DFT results

seifertite (silica) [Pbcn] | PBEsol | volume: 7.7 Å³/atom [measured: SiO2 (P3221): volume = 12.55 Å³/atom (diffraction)]
Al2PdV [P4/mmm] | PET-MAD-S 1.6 (machine-learned potential) | formation energy: -0.48 eV/atom